[SevenNet-l3i5 (machine-learned potential)] CdBe₃Te₄ (No. 215): B_0 = 44 GPa
[SevenNet-0 (machine-learned potential)] Pb₂HfSnO₆ (No. 99), 10 GPa: mean atomic volume = 14 Å3/atom
[PET-MAD-S 1.6 (machine-learned potential)] ordered Ta₀.₅Nb₀.₅Ru₃ (No. 123), biaxially strained by +0.8% in the (001) plane: energy difference ΔE with respect to the unstrained lattice = 1.085 meV per atom, ⟨σ_∥⟩ (tension positive) = 1.490 GPa
[GFN1-xTB (tight binding)] bismuth triselenide (Bi₂Se₃) (No. 62), biaxially strained by -1.6% in the (010) plane: energy difference ΔE with respect to the unstrained lattice = 3.966 meV per atom, ⟨σ_∥⟩ (tension positive) = -1.602 GPa
[DFT (PBE)] TlSe (Pm-3m): calculated electronic band gap = 0.0 eV [experiment: TlSe (tetragonal, I4/mcm): band gap 0.75 eV]
[DFT (PBE)] spinel CuIr₂S₄, biaxially strained by -1.5% in the (001) plane: mean atomic volume = 17 Å3/atom [experiment: unstrained CuIr2S4 (Fd-3m): volume 17.05 Å³/atom (295 K, diffraction)]
[WC] Ti₂Ta₂NbCo₅ (No. 123), biaxially strained by +1.5% in the (110) plane: calculated electronic band gap = 0.0 eV
[HSE06 hybrid DFT] Hf₂N₂S (No. 164): calculated electronic band gap = 1.7 eV
[PBE0] Sr2PbTiO6 (P4mm): calculated electronic band gap = 2.6 eV
[DFT (PBEsol)] CuMnO2 (P-1), at 5 GPa: magnetization M = 0.0 μ_B/atom
[DFT-LDA] Fe₃AlH (No. 221): magnetization M = 1.1 μ_B/atom
[HSE06@PBE] Dion–Jacobson layered perovskite CsLaNb₂O₇, under uniaxial strain of +2% in the [100] direction, other dimensions fixed: calculated electronic band gap = 3.4 eV